First-principles data

In the lab, YPb3 (Pm-3m) shows a = 4.813 Å (experimental value quoted from Havinga et al. 1970). Within r²SCAN, YPb<sub>3</sub> in Pm-3m is found to have an a of 4.862 Å, a calculated density of 10.27 g/cc, a mean nearest-neighbor separation of 3.438 Å and an average nearest-neighbor distance around Y (CN = 12) of 3.438 Å.

Within r²SCAN, KInF<sub>3</sub> in R-3 is found to have an a of 6.536 Å, a c lattice constant of 14.98 Å, a calculated density of 3.793 g/cc, a mean nearest-neighbor separation of 2.255 Å and an average nearest-neighbor distance around K (CN = 6) of 2.739 Å.